Simulation summary

Au3SF2 in Immm / HSE06+D3(BJ) / volume 16.4 Å³/atom
GaAlB2P4 in Pm / DFT (LDA) / volume 15.5 Å³/atom
tetragonal BaAlAu₂Zn in #119 / MACE-MPA-0 (machine-learned potential) / volume 23.7 Å³/atom
Pb3ZnSe2Te2 in Amm2 / r²SCAN+rVV10 / volume 30.6 Å³/atom
Y2NbVO8 in I-4 / DFT (r2SCAN) / volume 12.1 Å³/atom
CuC2N3 in Cmcm / rVV10 / volume 13.3 Å³/atom
tetragonal ordered Ge₀.₂Si₀.₈ in #119 / PET-OMat-S (machine-learned potential) / volume 21.0 Å³/atom
monoclinic Cu₂In₂SSe₃ in #5 / HISS+SOC / volume 23.7 Å³/atom
monoclinic In₂Al₂N₃Sb in #8 / BEEF-vdW / volume 17.9 Å³/atom
hexagonal PdGaO₂ in #194 / DFT-PBEsol / volume 11.2 Å³/atom
orthorhombic CdHgZnSe₃ in #44 / Stillinger-Weber (force field) / volume 26.1 Å³/atom
LaHfIr2 in P4/mmm / DFT-PBEsol / volume 19.3 Å³/atom
rock-salt barium telluride in #225, -0.75% biaxial strain parallel to (001) / DFT (r2SCAN) / volume 43.4 Å³/atom; vs experiment: unstrained BaTe (Fm-3m): volume 42.62 Å³/atom (diffraction)
rhombohedral ordered MgSe₀.₅Te₀.₅ in #160, -1.2% biaxial strain parallel to (0001) / DFT-PBEsol / volume 29.2 Å³/atom
trigonal RbPdO₆Br in #149 / SevenNet-0+D3(BJ) (machine-learned potential) / volume 16.1 Å³/atom
tetragonal lanthanum orthoantimonate in #88 / rev-vdW-DF2 / volume 14.4 Å³/atom
trigonal HfSn₂C₃ in #156 / MACE-MPA-0 (machine-learned potential) / volume 16.1 Å³/atom
monoclinic Be₂Si₂PSb₃ in #5 / r²SCAN+D4 / volume 22.2 Å³/atom
orthorhombic Hf₂PtSi₂ in #71 / DFT-PBEsol / volume 16.2 Å³/atom
chalcopyrite-type CuPN₂, -3.6% strain applied along the [001] axis / DFT-PBEsol / volume 9.4 Å³/atom
Mg6AlGe in P4/mmm / OFR2 / volume 19.7 Å³/atom
Ag2BiAsO6 in C2, +2.4% uniaxial strain along [100] / hybrid DFT (HSE06) / volume 14.0 Å³/atom
HgZn2S3 in P63mc / PET-OMat-S+D3(BJ) (machine-learned potential) / volume 21.5 Å³/atom
orthorhombic WAlO₄ in #65, +1% biaxial strain parallel to (001) / DFT (r2SCAN) / volume 10.0 Å³/atom; vs experiment: unstrained WAlO4 (C2/m): volume 9.78 Å³/atom (diffraction)